{"compound": "trigonal InAl2P3", "space_group": "#156", "method": "DFT (PBEsol)", "transverse speed of sound in a polycrystal [km/s]": 3.502, "elastic Debye temperature [K]": 414.5}
{"compound": "monoclinic dicopper tin trisulfide", "system": "+2.4% biaxial strain in the (001) plane", "method": "DFT (r2SCAN)", "volume [Å³/atom]": 21, "lab value": "unstrained Cu2SnS3 (Cc): volume = 20.06 Å³/atom (293 K, diffraction)"}
{"compound": "tetragonal Cu15Al4", "space_group": "#123", "method": "DFT (r2SCAN)", "lattice constant a [Å]": 3.623, "lattice constant c [Å]": 17.81, "density [g/cm³]": 7.536, "mean distance to the nearest neighbour [Å]": 2.521, "shortest distance from Cu to its first shell of neighbours [Å]": 2.412, "longest distance from Cu to its first shell of neighbours [Å]": 2.583}
{"compound": "rhombohedral AgGaOTe", "space_group": "#160", "method": "DFT (PBE)", "remark": "doubtful", "mean Fermi velocity [10⁵ m/s]": 6.524}